First-principles data

GaAlPSb in P3m1 (keeping the GaAlAsSb lattice) was studied in DFT-PBEsol, where its mean nearest-neighbour distance equals 2.493 Å and its P-site bond length averaged over the 4 nearest neighbours equals 2.490 Å. Within GFN1-xTB (tight binding), ordered Sn0.5Ge0.25Si0.25 in R3m (remark: without LO-TO splitting) is found to have a highest phonon wavenumber at q = 0 (without LO–TO splitting) of 298 cm⁻¹. Within DFT (LDA), YInN2 in P4/mmm (at 3 GPa) is found to have an elastic stiffness c44 of 110.0 GPa. ordered Mg0.5Zn0.5O in Cm was studied in PET-MAD-S 1.6 (machine-learned potential), where its volume equals 11.8 Å^3/atom. SiWO5 in I4mm was studied in CHGNet 0.3.0 (machine-learned potential), where its lowest zone-center optical phonon frequency (negative if imaginary) equals -26.64 cm⁻¹. Within DFT-PBEsol, InGaS3 in R32 (-0.8% biaxial strain in the (0001) plane) is found to have a calculated bandgap of 0.44 eV. In the lab, unstrained InGaS3 (P61) shows a band gap of 2.73 eV (imaging spectroscopic ellipsometry). Within DFT-r2SCAN, Cu2AgSn in Fm-3m (+2.25% biaxial strain in the (001) plane) is found to have a volumetric mass density of 9.348 g/cm3, a mean nearest-neighbour distance of 2.735 Å, a shortest Ag–neighbor distance in the first coordination shell of 2.735 Å, a maximum first-shell Ag–neighbour separation r_max of 2.735 Å and an ε_zz (z normal to the (001) plane) of -4.074 %. Within DFT-PBEsol, FePt in Pm-3m (remark: not the ground state) is found to have a net magnetic moment μ of 1.71 μB per atom. As measured, FePt (P4/mmm) has a saturation moment per atom of 1.7 μB (magnetization). Within DFT-PBEsol, TaN in P63/mmc is found to have a volumetric mass density of 15.47 g/cm3, a mean nearest-neighbour distance of 2.198 Å, a unit-cell parameter a of 2.945 Å, a c-axis length of 5.573 Å and a Ta-site bond length averaged over the 6 nearest neighbours of 2.198 Å. As measured, TaN (P63/mmc) has a = 3.048, c = 4.918 Å (diffraction). As measured, TaN (phase not stated) has a density of 13.7 g/cm³ (bulk). Within HSEsol, Ga8P3NAs4 in R3m is found to have a calculated bandgap of 0.00 eV. Within rSCAN, TiVSi2 in Pmmm is found to have a calculated bandgap of 0.00 eV. MgZnSnO4 in Imma was studied in HSE06@PBE, where its calculated smallest direct gap equals 2.783 eV.